Simulation summary

At the r²SCAN+rVV10 level, trigonal Ge₂HI (P3m1) shows an electron DOS mass of 0.11 mₑ, a minimum directional electron effective mass of 0.04 mₑ, a heaviest principal electron mass of 1.39 mₑ, a CB to CB+1 separation ΔE at the CBM k-point of 2.27 eV, a hole DOS mass of 1.38 mₑ and a hole effective mass in the lightest direction of 0.57 mₑ.
According to r2SCAN meta-GGA, orthorhombic CsAgO₂ (Cmcm) (remark: or more) has a heaviest principal electron mass of 50 mₑ.
At the r2SCAN meta-GGA level, tetragonal TaHgPbBi (P4/nmm) shows a density of 12.67 g/cm^3, an E_coh of 3.27 eV/atom and a density of states at the Fermi level of 0.634 per eV per atom.
At the r2SCAN meta-GGA level, YAg2 (I4/mmm) shows a total magnetic moment per atom of 0.00 μB/atom.
According to r²SCAN+rVV10, orthorhombic LiBF₄ (Cmcm) has an atomic volume of 9.7 Å³ per atom. In the lab, LiBF4 (P3121) shows a volume of 12.67 Å³/atom (200 K, diffraction).
At the a learned potential, at 300 K with vibrations, on a structure that the potential relaxed and DFT didn't level, tetragonal LaPt₃P (P4/nmm) shows a vibrationally corrected equilibrium volume at 300 K (machine learning interatomic potential) of 18.14 Å³ per atom.
According to r2SCAN meta-GGA, MoCoB4 (P-6m2) has a heat of formation of -0.18 eV/atom.
According to r²SCAN+rVV10, from the optical spectrum, rhombohedral Ba₃Ca₂Au₂Te₂ (R3̄m) has a free-carrier plasma frequency ωp of 1.51 eV.